[BEEF-vdW] OTl2 [R-3m]: volume = 26.4 Å^3/atom [measured: volume = 22.51 Å³/atom (diffraction)]
[BLYP] B2 NiTi [Pm-3m]: C33 = 159 GPa, C44 = 36.5 GPa, C66 = 36.5 GPa [measured: C44 = 40 GPa (B2)]
[PBE0] Sn3Zr5 [P6_3/mcm]: volume = 22.5 Å^3/atom
[PBE+U] Cr2NiO4 [Fd-3m]: enthalpy of formation = -2.02 eV per atom [measured: formation enthalpy = -2.0369 eV/atom (cubic, 298 K)]
[vdW-DF3-opt2] Sc3CrO6 [R-3]: volume = 11.3 Å^3/atom
[optB86b-vdW] CsHO [Cmc2_1]: volume = 18.1 Å^3/atom
[optB86b-vdW] monoclinic CrO4Pb: B_0 = 51 GPa [measured: bulk modulus = 57 GPa (powder, 295 K, X-ray diffraction in a diamond cell)]
[vdW-DF-cx] C15 Al2Ca: volume = 21.0 Å^3/atom [measured: volume = 21.49 Å³/atom (diffraction)]
[LDA] CGeV2 MAX phase: B_0 = 211 GPa [measured: bulk modulus = 165 GPa (MAX phase)]
[BEEF-vdW] CRe2 [P6_3/mmc]: polycrystalline shear modulus G = 264 GPa, effective isotropic Young modulus Y = 648 GPa, Poisson coefficient ν in the isotropic approximation = 0.225, C11 = 716 GPa, C12 = 216 GPa, C13 = 192 GPa
[PBE] dolomite (C2CaMgO6): volume = 11.0 Å^3/atom [measured: volume = 10.67 Å³/atom (297 K, diffraction)]
[r²SCAN0] α-B4Na2O7 [P-1]: calculated direct gap E_g^dir = 7.56 eV
[r²SCANh] perovskite KZnF3 [Pm-3m]: calculated band gap = 5.86 eV
[LAK] AlB2-type B2Y [P6/mmm]: enthalpy of formation = -0.56 eV per atom
[HSE06] Ba4Ru3O10 [Cmce]: enthalpy of formation = -1.99 eV per atom
[rev-vdW-DF2] L12 TaRh3 [Pm-3m]: lattice parameter along the a axis = 3.871 Å [measured: a = 3.86 Å (L1_2)]
[revPBE] B9BaLiO15 [R-3c]: enthalpy of formation = -2.42 eV per atom
[r²SCAN] Ag2Cs2S4Ti [P4_2/mcm]: cohesive energy = 3.81 eV per atom
[LAK] CdI2-type Cl2Ti (remark: it relaxed far from the starting structure; in its own antiferromagnetic order): net magnetic moment μ = 0.00 μB per atom
[vdW-DF2] hexagonal close-packed Y: longitudinal elastic wave velocity = 4.05 km/s, transverse elastic wave velocity = 2.28 km/s, θ_Debye = 233 K [measured: longitudinal speed of sound = 4.3 km/s, transverse speed of sound = 2.42 km/s (α), Debye temperature = 256 K (hexagonal, low-temperature value)]
[HSEsol] LuFe2O4 [R-3m]: calculated direct gap E_g^dir = 1.46 eV [measured: optical gap = 0.5 eV (roughly, the onset of charge transfer from Fe²⁺ to Fe³⁺, at an unstated temperature, from optical transmittance, on a single crystal)]
[RPBE] BaFe2Se3 [Pnma]: calculated band gap = 0.56 eV [measured: band gap = 0.25 eV (single crystal, 300 K, optical conductivity onset from reflectivity)]
[rVV10] MgCu2-type HfMo2: volume = 18.4 Å^3/atom [measured: volume = 17.90 Å³/atom (diffraction)]
[r²SCAN+rVV10] antifluorite Be2C: volume = 6.7 Å^3/atom [measured: volume = 6.77 Å³/atom (diffraction)]